Calculated properties

Calculations on B2 TiAu [Pm-3m] (at 5 GPa) with MS0 yield a mean density of states in a window of roughly ±0.2 eV centred on E_F of 0.668 states/eV per atom, a Fermi-surface average of v_F of 3.990 10⁵ m/s, a spin polarisation in the vicinity of the Fermi level of 11.75 % and a largest local magnetic moment (spin contribution) of 0.787 μB. As measured, TiAu (orthorhombic Pmma) at ambient pressure has an ordered moment of 0.15 μB (for Ti, neutron diffraction).